| Crystal | Symmetry | Method | Debye temperature θD [K] | lab value |
|---|---|---|---|---|
| EuIn2As2 | P63/mmc, no. 194 | r2SCANh | 248 | - |
| EuAuSb | P63/mmc, no. 194 | HSE | 200 | - |
| B4C | Cm, no. 8 | r2SCAN0 | 1583 | B4C (R-3m): Debye temperature 1480 K (polycrystal, from elastic constants, ultrasonic pulse-echo overlap) |
| α-Ti | P63/mmc | B3LYP | 501 | Debye temperature 420 K (hcp, determined near 4 K) |
| monoclinic GaTe | C2/m | r2SCANh | 151 | Debye temperature 158 K (monoclinic) |
| CrB-type NbB | Cmcm | r2SCAN0 | 802 | Debye temperature 566 K (calorimetric, traces of Nb3B2, low-temperature specific heat) |
| GaP | - | r2SCAN0 | 466 | Debye temperature 445 K (cubic, 300 K) |
| hexagonal Sc3In | P63/mmc | HSEsol | 376 | Debye temperature 343 K (from elastic constants, sound velocity) |